Simulation summary

- CoNi2Ru (I4/mmm): DFT-PBEsol aggregate shear-wave velocity V_S 3.550 km/s, Debye temperature (elastic) 529.9 K
- LiY₃La₂S₈ (P1, no. 1): MACE-MPA-0 (machine-learned potential) B_0 63 GPa
- ordered Ba₀.₅Sr₀.₅HfO₃ (R3, no. 146): DFT-HSE06 calculated energy gap 6.0 eV
- GaAl4N5 (Imm2): DFT-r2SCAN hole effective mass (harmonic mean over directions) 0.893 m0
- pyrite-type SiO₂ (Pa3̄, no. 205), at 3 GPa: DFT-PBEsol cell volume per atom 7 Å³ per atom; vs expt.: SiO2 (P3221) at ambient pressure: volume = 12.57 Å³/atom (diffraction)
- NbW₂TiC₂ (Pm, no. 6): DFT-PBEsol ρ(300 K) 19 micro-ohm cm
- CuCl₃ (C2/m, no. 12), -2.4% uniaxial strain along [001]: r2SCAN+D3(BJ) cell volume per atom 21 Å³ per atom
- La₂MgO₄ (Imma, no. 74): DFT-PBEsol Debye temperature (elastic) 380.2 K
- L12 CrPt3 (Pm-3m): DFT-r2SCAN (remark: without LO-TO splitting) highest-frequency Γ mode without LO–TO splitting 210 cm^-1
- Al₃RhRu₃Ta (Amm2, no. 38): MACE-MPA-0 (machine-learned potential) B_0 242 GPa
- RaLi₂SiSe₄ (I4̄2m, no. 121): HISS calculated E_g (direct) 3.316 eV, hole effective mass (harmonic mean over directions) 0.759 m0, Hill shear modulus 19.00 GPa, isotropic Young's modulus in the Voigt–Reuss–Hill (VRH) scheme 48.86 GPa, elastic stiffness c11 64.41 GPa, elastic stiffness c12 32.43 GPa
- MoNi6Zn (P4/mmm): DFT-HSE06 elastic stiffness c44 135.3 GPa, ν_VRH 0.288, polycrystalline longitudinal sound velocity 6.077 km/s, aggregate shear-wave velocity V_S 3.313 km/s, Debye temperature (elastic) 491.1 K